DFT results

RbZnSn3 (Cmcm) | r²SCAN | ρ(300 K): 21 μΩ cm
hexagonal Ba-Hg-Sn compound BaHgSn (P63/mmc) | GGA-PBEsol | volumetric mass density: 7.76 g/cm³ | energy above the convex hull of competing phases: 17 meV atom⁻¹ | DOS at the Fermi level: 0.11 per eV per atom
Rh (Fm-3m) | r²SCAN+rVV10 | atomic volume: 14 Å³ per atom [observed: volume = 13.75 Å³/atom (diffraction)]
orthorhombic barium copper oxide BaCu2O4 (Cmmm) | r²SCAN+U | calculated min. direct gap: 1.52 eV